Simulation summary

compound & space group & system & theory & V/N [Å^3/atom] & experimental value \\
\hline
ThTe₂Se & Pmmn, no. 59 & spin polarization neglected & DFT-r2SCAN & 34.7 & - \\
CsRbZrF₆ & P3m1, no. 156 & - & DFT-r2SCAN & 18.5 & - \\
NiAs-type titanium monotelluride & - & spin polarization neglected & DFT-r2SCAN & 21.3 & TiTe (P63/mmc): volume = 20.34 Å³/atom (diffraction) \\
Li₂AgBi & F4̄3m, no. 216 & - & r2SCAN+rVV10 & 19.3 & volume = 19.10 Å³/atom (diffraction) \\
cubic magnesium peroxide & - & - & DFT-HSE06 & 9.4 & - \\
ZrGa₂ & Cmmm, no. 65 & - & DFT-r2SCAN & 17.7 & volume = 17.69 Å³/atom (diffraction) \\
SrPtGe & P2₁3, no. 198 & - & DFT-r2SCAN & 24.2 & - \\
YNiBC & P4/nmm, no. 129 & - & r2SCAN+rVV10 & 11.9 & - \\
SrCaVO₄ & C2, no. 5 & - & r2SCAN+U & 12.6 & - \\
CoWF6 & R-3 & - & r2SCAN+U & 13.2 & - \\
trichloroisocyanuric acid & C2/c, no. 15 & - & r2SCAN+D4 & 15.7 & - \\
boron oxide & I2₁3, no. 199 & - & DFT-r2SCAN & 43.8 & B2O3 (P3121): volume = 9.05 Å³/atom (diffraction) \\
(PCl₃)(P₄O₁₀) & R3, no. 146 & - & r2SCAN+D4 & 18.7 & - \\
KNaIn₂Te₄ & I422, no. 97 & - & r2SCAN+rVV10 & 32.4 & - \\
LaTeCl & P4/nmm, no. 129 & - & r2SCAN+rVV10 & 28.4 & - \\
WSi₂N₄ & P6₃/mmc, no. 194 & - & DFT-PBE & 11.4 & - \\
HfSe₄ & C2/c, no. 15 & spin polarization neglected & r2SCAN+rVV10 & 25.7 & - \\
CuFeO(SO₄) & C2/c, no. 15 & - & r2SCAN+U & 11.2 & - \\
K₂Ru(NO)(NO₂)₂Cl₃ & P2₁/m, no. 11 & - & r2SCANh & 19.0 & K2Ru(NO)(NO2)2Cl3 (P-1): volume = 18.68 Å³/atom (diffraction) \\
Sr₃Ru₈Ge₈ & C222, no. 21 & spin polarization neglected & DFT-r2SCAN & 21.4 & - \\
BaNiPdAs₂ & I4/mmm, no. 139 & - & DFT-r2SCAN & 21.2 & - \\
double perovskite cesium sodium yttrium chloride & - & - & DFT-HSE06 & 31.9 & volume = 30.97 Å³/atom (diffraction) \\
TiW₂C₃ & P6₃/mmc, no. 194 & - & DFT-r2SCAN & 10.3 & - \\
LiNiMn2F7 & P-1 & - & r2SCAN+U & 11.6 & - \\